Computed values

crystal; space group; system; measured; method; calculated lowest direct band-gap energy E_dir [eV]
tetragonal ordered ZnSe₀.₅Te₀.₅; I4̄2d, tetragonal; (110) facet, 6.2 Å slab; bulk ZnSe0.5Te0.5 (alloy, F-43m): band gap = 2.3 eV; hybrid DFT (HSE06); 2.699
monoclinic potassium aluminum niobium oxide KAl₂NbO₆; C2/c, monoclinic; (001) facet, 11.3 Å slab; -; hybrid DFT (HSE06); 3.867
trigonal potassium thallium gold telluride KTlAu₂Te₂; P3̄m1, trigonal; (112̄0) facet, 11.6 Å slab; -; DFT-PBEsol; 0.662
trigonal hafnium tin sulfide Hf₂SnS₆; P3̄1m, trigonal; -; -; TM; 1.186
monoclinic Sn₂GeS₂Se₄; C2/m, monoclinic; -; -; r2SCAN+D3(BJ)-ATM; 0.695
monoclinic ordered Hf₀.₈Ti₀.₂S₀.₂Se₁.₈; Cm, monoclinic; two-dimensional crystal, thickness 1 layer; -; HSEsol; 0.906
monoclinic copper cadmium gallium sulfide CuCd₂GaS₄; Cm, monoclinic; (010) facet, 7.8 Å slab; -; HSE03; 1.970
orthorhombic SnTeS₄; Pmn2₁, orthorhombic; two-dimensional crystal, layer count 2; -; TASK; 1.486
CaMgGe; Pnma; -; -; hybrid DFT (HSE06); 0.381
monoclinic calcium metavanadate; C2/c, monoclinic; (001) facet, 11.1 Å slab; -; hybrid DFT (HSE06); 4.266
orthorhombic ordered In₀.₄Al₀.₆P₀.₆As₀.₄; Imm2, orthorhombic; (100) facet, 8.1 Å slab; -; r2SCAN+D3(BJ)-ATM; 1.976
monoclinic SrInClBr₂; P2₁/m, monoclinic; (010) facet, 7.1 Å slab; -; HSE12+SOC; 4.421
As2O3; C2; sheet, 4 layers; bulk As2O3 (monoclinic, P21/c): band gap = 4.0 eV; r2SCAN+rVV10; 4.361
monoclinic indium aluminum telluride InAlTe₃; P2₁/c, monoclinic; (010) facet, 16.2 Å slab; -; r2SCAN+rVV10; 1.031
AlN; P42/mnm; (110) surface, 16.8 Å film; AlN (F-43m): smallest direct gap = 5.93 eV (film, spectroscopic ellipsometry); HSE12s; 3.897
trigonal ordered In₀.₇₅Al₀.₂₅As₀.₅Sb₀.₅; P3m1, trigonal; (112̄0) facet, 6.6 Å slab; -; DFT (r2SCAN); 1.002
cubic magnesium ruthenium hydride Mg₂RuH₆; Fm3̄m, cubic; -; -; vdW-DF-C09; 3.123
monoclinic MgB₂F₈; C2/m, monoclinic; -; -; DFT (LDA); 8.065
2H-cadmium(II) iodide; -; two-dimensional crystal, thickness 1 layer; CdI2 (P63mc): smallest direct gap = 3.8 eV (at an unstated temperature, by optical reflectivity, on a single crystal); PBE0@PBE; 4.343
ordered Hf₀.₅Zr₀.₅SnS₄; -; (100)-cut slab, ca. 12 Å thick, outermost sulfur exchanged for selenium; -; hybrid DFT (HSE06); 1.100
tetragonal BaHgAsF; P4/nmm, tetragonal; (100) facet, 8.9 Å slab; -; WC; 0.653
K2ZnF4; I4/mmm; (100) surface, 10.2 Å film; -; HISS; 7.476
orthorhombic MgCd₂SSe₂; Cmc2₁, orthorhombic; (100) facet, 12.6 Å slab; -; DFT (r2SCAN); 2.424
AgZnInSe3; Cm; -; -; sX-LDA; 0.811